Task: estimate the r²SCAN+rVV10 result for L12 GaNi3.
Answer: net spin moment 0.23 Bohr magnetons per atom
Experiment gives GaNi3 (Pm-3m) a saturation moment per atom of 0.029 μB (doped with 0.1 at.% Fe; printed per Fe atom, magnetization).

Q: What does r²SCAN+D3(BJ) give for the copper zinc sulfide CuZnS2 (space group No. 187)?
A: The net spin moment is 0.18 Bohr magnetons per atom.

Q: What does DFT (LDA) give for the sodium manganese tin telluride Na2MnSnTe4 (space group No. 8) (+1.8% shear deformation between [010] and [100])?
A: The net spin moment is 0.46 Bohr magnetons per atom.

Task: estimate the vdW-DF2 result for L12 Fe3Ga (space group No. 221) (↑↓↑↓ spin stacking of (111) planes).
Answer: net spin moment 0.00 Bohr magnetons per atom

Task: estimate the DFT (r2SCAN) result for the mercury cobalt oxide HgCo5O6 (space group No. 156) (at 8 GPa).
Answer: net spin moment 1.26 Bohr magnetons per atom

Q: What does DFT (LDA) give for FeSb (space group Cmcm) (-2.4% biaxial strain in the (001) plane, other dimensions held)?
A: The net spin moment is 0.00 Bohr magnetons per atom.

Q: What does DFT (PBEsol) give for MnCoB2 (space group I-4m2)?
A: The net spin moment is 0.36 Bohr magnetons per atom.
Experiment gives Co0.5Mn0.5B (alloy, Pnma) a saturation moment per atom of 0.4245 μB (VSM).

Task: estimate the DFT (PBE) result for NiCu intermetallic (space group No. 221).
Answer: net spin moment 0.09 Bohr magnetons per atom